First-principles data

InGaPAs [R3m] (+1% biaxial strain in the (0001) plane) was studied in DFT-PBEsol, where its volume equals 24.4 A^3/atom.

Ba2ZrTiO6 [P4/mmm] was studied in rigid-ion Morse (force field), where its volume equals 13.8 A^3/atom.

ZnSe2 [P63/mmc] was studied in revPBE+D3(BJ), where its volume equals 19.5 A^3/atom.

InGaPSb [Pmm2] (+1.6% biaxial strain in the (010) plane) was studied in PET-MAD-S 1.6 (machine-learned potential), where its volume equals 27.7 A^3/atom.

Within DFT-PBE, Nb13Mn8Al9 [R3m] is found to have a volume of 15.4 A^3/atom.

Within PBE+D3(BJ), In2AlSb3 [P3m1] is found to have a volume of 33.2 A^3/atom.

ordered Mg0.25Zn0.75O [P3m1] (-0.75% biaxial strain in the (10-10) plane) was studied in DFT-PBE, where its volume equals 12.3 A^3/atom.

Within DFT-PBEsol, Zn4SSe2Te [Pmm2] is found to have a volume of 22.8 A^3/atom.

Within PET-OMat-S (machine-learned potential), Fe2CoNi [Imm2] is found to have a volume of 11.2 A^3/atom.

Measurements on unstrained Cu2ZnSnS4 (I-4) find a volume of 20.02 Å³/atom (293 K, diffraction). stannite Cu2ZnSnS4 (+0.8% uniaxial strain along [001]) was studied in DFT-r2SCAN, where its volume equals 19.8 A^3/atom.

Within PBE+D3(BJ), ordered CdS0.5Se0.5 [R3m] is found to have a volume of 26.9 A^3/atom.

Within DFT-r2SCAN, ZrTiSn2S8 [C2/m] (-1.2% biaxial strain in the (001) plane) is found to have a volume of 22.5 A^3/atom.

Within PET-OMAD-S (machine-learned potential), ordered Ge0.75Si0.25O2 [C2/m] (-0.8% uniaxial strain along [100]) is found to have a volume of 9.0 A^3/atom.

Ga3AlAsP2Sb [Pmm2] was studied in PET-OMat-S (machine-learned potential), where its volume equals 23.6 A^3/atom.

ordered WGe0.5Si1.5 [Cm] was studied in DFT-PBEsol, where its volume equals 13.8 A^3/atom.

Within DFT-PBEsol, Sc2InAlO6 [Cm] is found to have a volume of 11.5 A^3/atom.